Simulation summary

Within OFR2, BiSeI (Pnma) is found to have a computed lowest direct bandgap of 1.66 eV. When BiSeI (Pnma) is measured, the smallest direct gap is 1.39 eV (film, room-temperature photoluminescence peak). Within HSE06, YAG (Y3Al5O12) is found to have a Debye temperature (Θ_D) of 745 K. Experiment gives it a Debye temperature of 750 K (single crystal). 3R-AgInO2 was studied in r²SCAN, where its lattice constant c equals 18.940 Å. Experiment gives it a = 3.277, c = 18.887 Å (3-layer polytype, powder XRD). Within r2SCANh, MnGeO3 (Pbca) is found to have an a of 5.461 Å, a unit cell dimension b of 19.261 Å and a lattice constant c of 9.246 Å. Experimentally, MnGeO3 (Pbca) has a = 5.477, b = 19.267, c = 9.248 Å (diffraction, on the paper's own axes). Ca3Fe2Si3O12 garnet was studied in HSE06+D3, where its G_iso equals 91.8 GPa, its isotropic Young's modulus equals 231 GPa, its isotropic Poisson's ratio equals 0.261, its c11 equals 298 GPa, its c12 equals 93.3 GPa and its c13 equals 93.3 GPa. Experiment gives it a shear modulus of 90 GPa (andradite garnet), a C11 of 289 GPa (andradite, garnet, single crystal, 298 K, 96 mol% andradite) and a C12 of 92 GPa (andradite, garnet, single crystal, 298 K, 96 mol% andradite). HoFeO3 (Pnma) was studied in HSE06, where its ε_∞ equals 4.96. CuCd(SeO3)2 (P2_1/c) was studied in AM05, where its volume equals 15 Å³ per atom. In experiments on it, the volume is 14.13 Å³/atom (293 K, diffraction). Within rVV10, orthorhombic BaI2 (Pnma) is found to have a formation energy of -1.9 eV atom⁻¹. In the lab, it shows a formation enthalpy of -602 kJ/mol (298 K).